delafossite-type CuN₂Nb
functional: r²SCAN
average volume per atom: 12.4 Å3/atom

orthorhombic FeO₃Rb₂ [Cmcm, orthorhombic]
functional: r²SCAN+U
average volume per atom: 16.9 Å3/atom

CCoTa₂ MAX phase
functional: r²SCAN
average volume per atom: 13.3 Å3/atom

monoclinic AgCuMnTe₂ [Cc, monoclinic]
functional: r²SCANh
average volume per atom: 27.1 Å3/atom

NiOsO4 [Cmcm]
functional: r²SCAN
average volume per atom: 12.4 Å3/atom

YB3O6 [C2]
functional: r²SCAN
average volume per atom: 8.5 Å3/atom

CoScAc2O6 [Fm-3m]
functional: r²SCAN+U
average volume per atom: 12.4 Å3/atom

SbBr3 [Pnma]
functional: r²SCAN+D4
average volume per atom: 34.5 Å3/atom
lab value: volume = 34.31 Å³/atom (diffraction)

monoclinic F₄NaNi [P2₁/c, monoclinic]
functional: r²SCAN+rVV10
average volume per atom: 11.6 Å3/atom

cubic Os₂TaY [Fm-3m, cubic]
functional: PBE
average volume per atom: 17.7 Å3/atom

hexagonal P₂Ti [P-62m, hexagonal]
functional: r²SCAN
average volume per atom: 15.1 Å3/atom

cubic CaZn [Fd-3m, cubic]
functional: r²SCAN
average volume per atom: 24.3 Å3/atom

cubic LiPd₂Si [Fm-3m, cubic]
functional: r²SCAN
average volume per atom: 12.9 Å3/atom

orthorhombic Ag₂O₄S [Fddd, orthorhombic]
functional: LDA
average volume per atom: 12.8 Å3/atom
lab value: volume = 13.40 Å³/atom (diffraction)

TiCo2Ni [P4/mmm]
functional: r²SCAN
average volume per atom: 11.6 Å3/atom

monoclinic Cl₂F₂Th [C2/m, monoclinic]
functional: r²SCAN+rVV10
average volume per atom: 20.3 Å3/atom

orthorhombic Cr₂O₄Si [Fddd, orthorhombic]
functional: r²SCAN+U
average volume per atom: 11.0 Å3/atom
lab value: volume = 10.89 Å³/atom (diffraction)

Sr41Zn19 [P2/m]
functional: r²SCAN
average volume per atom: 40.3 Å3/atom

orthorhombic AsP₂Sb [P2₁2₁2₁, orthorhombic]
functional: r²SCAN+rVV10
average volume per atom: 23.8 Å3/atom

TlSr2TaO6 [I4/m]
functional: r²SCAN
average volume per atom: 14.0 Å3/atom

MgCdFe4O8 [F-43m]
functional: r²SCAN+U
average volume per atom: 11.4 Å3/atom

rhombohedral Fe₃Ge₂MnO₈ [R3m, rhombohedral]
functional: r²SCAN
average volume per atom: 10.6 Å3/atom

tetragonal LuSbTe [P4/nmm, tetragonal], nonmagnetic calculation
functional: r²SCAN
average volume per atom: 27.1 Å3/atom

orthorhombic NiP₂Rb₂ [Imma, orthorhombic]
functional: r²SCAN
average volume per atom: 42.7 Å3/atom

LuCl2F [Immm]
functional: optB86b-vdW
average volume per atom: 23.9 Å3/atom

tetragonal Br₆Mo₂ORb₂ [I4/mmm, tetragonal]
functional: r²SCAN+U+rVV10
average volume per atom: 31.5 Å3/atom

Na2CuFeO4 [P21/m]
functional: r²SCAN+U
average volume per atom: 10.3 Å3/atom

monoclinic Ag₅Fe₃O₁₀Zn₂ [C2, monoclinic]
functional: r²SCAN
average volume per atom: 12.2 Å3/atom

tetragonal CoCuGa₃ [P4mm, tetragonal]
functional: r²SCAN
average volume per atom: 13.9 Å3/atom

triclinic ClN₉O₃₁Zn₅ [P1, triclinic]
functional: r²SCAN+rVV10
average volume per atom: 12.3 Å3/atom

orthorhombic B₆Ir₈Lu₃ [Fmmm, orthorhombic]
functional: r²SCAN
average volume per atom: 13.3 Å3/atom

orthorhombic SeSn [Cmc2₁, orthorhombic]
functional: vdW-DF-cx
average volume per atom: 26.1 Å3/atom
lab value: SeSn (Fm-3m): volume = 27.27 Å³/atom (diffraction)